Computed values

With HSE06 hybrid DFT, we obtain for tetragonal Fe2B (I4/mcm) (at 16 GPa) a calculated band gap of 0.00 eV. In the lab, Fe2B (I4/mcm) at ambient pressure shows a band gap of 0 eV (a metal, no gap).
With HSE06 hybrid DFT, we obtain for SrCuSeF (P4/nmm) (on the lattice of SrCuSF) a calculated smallest direct gap of 2.919 eV. In the lab, SrCuSeF (P4/nmm) shows an optical gap of 2.8 eV (at an unstated temperature, by optical transmission, on a film).
With r2SCAN meta-GGA, we obtain for Ga1 In5 S8 (I-4) (remark: without LO-TO splitting) a highest zone-center phonon of 320 cm-1.
Calculations on Cs3TeO3F3 (R3) with r2SCAN+D4 (remark: without LO-TO splitting) yield a highest zone-center phonon of 772 cm-1.
Calculations on K3CrMo2O6 (C2/m) with r2SCAN meta-GGA (remark: not the ground state; doubtful: the cell isn't fully relaxed) yield a magnetic moment of 0.58 μB/atom.
Calculations on O1 Sn1 Ti2 (Cmmm) with HSE06 hybrid DFT yield a density of states within about 0.2 eV of the Fermi level of 0.265 states/eV per atom and a mean Fermi velocity of 4.613 10⁵ m/s.
Calculations on Ge1 Hf1 O8 Ti2 (C2/m) with PBE0 yield a calculated smallest direct gap of 4.150 eV.
With DFT (PBEsol), we obtain for Bi1 S3 Sc1 (R3c) (-1.6% [1-100] uniaxial strain) an energy relative to the unstrained cell of 1.161 meV/atom and a uniaxial stress, positive in tension of -0.993 GPa.
Calculations on Au3 In1 (Pm-3m) with SevenNet-0 (machine-learned potential) yield a highest zone-centre vibration of the computed cell of 113.3 cm⁻¹.
With HSE06 hybrid DFT, we obtain for Al2 As2 Cs2 S1 (C2/m) (pressurized to 2 GPa) a lattice constant a of 13.10 Å, a lattice constant b of 4.021 Å, a lattice constant c of 8.672 Å, a density of 4.263 g/cm³, a mean distance to the nearest neighbour of 2.639 Å and a shortest distance from As to its first shell of neighbours of 2.480 Å.
With PET-MAD-S 1.6 (machine-learned potential), we obtain for Ge1 Pb4 Sn3 (Cmm2) a lowest optical phonon at the zone centre (negative if imaginary) of 20.01 cm⁻¹.
Calculations on La2 Pt1 Te1 (R-3m) with rev-vdW-DF2 yield an elastic Debye temperature of 194.4 K.